DFT results

L12 Fe₃Pd in Pm3̄m, No. 221, (111) surface, 4.3 Å thick by DFT (PBE) (remark: doubtful) -> N(E) within ~0.2 eV of EF 1.340 states/eV per atom
RuNi in P4/mmm, No. 123, (110) surface, 9.2 Å thick by DFT (PBE) -> workfunction 4.84 eV
ZrCuSiAs in P4/nmm, No. 129, (100) surface, 7.3 Å thick by r2SCAN meta-GGA -> N(E) within ~0.2 eV of EF 0.426 states/eV per atom
CdCl₂ in R3̄m, No. 166, nanosheet, 3 layers thick by rev-vdW-DF2 -> EA 4.64 eV
Ir₃Pt in P6₃/mmc, No. 194, (0001) surface, 6.7 Å thick by DFT (PBEsol) -> workfunction 5.70 eV
ordered MoS₀.₂₅Te₁.₇₅ in Pm, No. 6 by PBE+D3(BJ) -> average layer spacing d_avg 13.16 Å
CdZnS2 in P-4m2, Ga substituting for Cd, 1 in 8 by DFT (PBE) -> substitution energy 0.91 eV
MgCdSe2 in I-42d, (110) surface, 6.4 Å film by DFT (PBEsol) -> valence band maximum below the vacuum level 5.88 eV
YTaO₄ in P2₁, No. 4, neutral Y interstitial, pure-element reservoirs, 24-atom supercell by PET-OMat-S (machine-learned potential) -> formation enthalpy 3.74 eV
In in P63/mmc, (10-10) surface, 5.8 Å film by PBE+D3 -> surface formation energy 0.45 J/m²; vs lab value: In (I4/mmm): mean surface energy 0.63 J/m² (generally measured just below the melting point)
hcp Co, (0001) surface, 13.9 Å thick by DFT (PBE) (remark: doubtful: it includes the strain energy of another functional's geometry) -> surface formation energy 2.14 J/m²; vs lab value: Co (β (HCP), P63/mmc): mean surface energy 2.1 J/m²
PtGa in P2₁3, No. 198, Hg-on-Ga substitution, 1 out of 16 by DFT (PBE) (remark: doubtful) -> N(E) within ~0.4 eV of EF 0.284 states/eV per atom
ordered In₀.₅Ga₀.₂₅Al₀.₂₅N in Pm, No. 6 by HSE06@PBE -> computed band-gap energy 2.04 eV
ordered CdTe₀.₇₅Se₀.₂₅ in P4̄3m, No. 215, Cl-on-Te substitution, 1 out of 12 by DFT (PBE) -> cell length a 6.524 Å, mean distance between the dopant and its 4 nearest neighbours 2.908 Å, volume change per atom 0.422 %
NbWSe₂Te₂ in P6̄m2, No. 187, Ta-on-W substitution, 1 out of 4 by optB88-vdW (remark: doubtful) -> N(E) within ~0.4 eV of EF 0.552 states/eV per atom
Pt₃Au in Pm3̄m, No. 221, (111) surface, 9.3 Å thick by DFT (PBEsol) (remark: doubtful) -> N(E) within ~0.2 eV of EF 1.111 states/eV per atom
HInO₂ in Pmn2₁, No. 31, (100) surface, 4.9 Å thick by revPBE+D3(BJ) -> computed lowest direct band-gap energy E_dir 1.670 eV; vs lab value: HInO2 (Pmn21): optical gap 3.7 eV (at an unstated temperature, by diffuse reflectance, on a powder)
BiSb₃Te₆ in Cm, No. 8, nanosheet, 2 layers thick by DFT-LDA -> valence band maximum below the vacuum level 4.81 eV
MnP-type PtGe by DFT (PBEsol) -> average volume per atom 16.2 Å^3/atom; vs lab value: volume 16.08 Å³/atom (diffraction)
SrSi₂ in P4₃32, No. 212 by r2SCAN meta-GGA -> cell length a 6.544 Å; vs lab value: a = 6.536 Å (single crystal, 295 K, single-crystal X-ray diffraction)
CrMoCN in P3m1, No. 156, (112̄0) surface, 8.4 Å thick by DFT-LDA (remark: doubtful) -> workfunction 4.66 eV
Janus SnSSe, nanosheet, 2 layers thick by DFT-LDA -> cleavage energy Ecl 0.19 J/m²
Ge₂ScBiSeTe₄ in Cm, No. 8 by DFT (PBEsol) -> mh* (harmonic average over directions) 0.222 m0
half-Heusler YPtSb, Pb-on-Sb substitution, 1 out of 8 by PET-OMat-S+D3(BJ) (machine-learned potential) -> substitution energy 1.12 eV
FeB-type TiSi in Pnma, No. 62, neutral vacancy on the Si sublattice, cell size N_atoms = 32 by DFT (PBE) -> N(E) within ~0.4 eV of EF 0.549 states/eV per atom
2H-MoTe₂, nanosheet, 3 layers thick by DFT-LDA -> average electron effective mass 0.52 m0
Ti₂Cu₁₂AlNi in Fmm2, No. 42 by r2SCAN meta-GGA -> enthalpy of formation -0.05 eV per atom
Ta₂O₅ in Pmmn, No. 59, (010) surface, 6.6 Å thick by r2SCAN meta-GGA (remark: doubtful: it includes the strain energy of another functional's geometry) -> surface formation energy 0.89 J/m²
Ga4SbAs3 in P-43m by PET-MAD-S 1.6 (machine-learned potential) -> bulk modulus K 59 GPa
Rb₂AgSb in Cmcm, No. 63 by r2SCAN meta-GGA (remark: doubtful: it includes the strain energy of another functional's geometry) -> enthalpy of formation -0.49 eV per atom
antifluorite Li₂O, (311) surface, 12.6 Å thick by PBEsol+D3 -> valence band maximum below the vacuum level 4.23 eV
CoPd₂Ni₃ in Amm2, No. 38, (010) surface, 5.6 Å thick by DFT (PBE) -> N(E) within ~0.2 eV of EF 1.490 states/eV per atom, spin polarization near the Fermi level -78.75 %, largest atomic spin magnetic moment 2.038 μB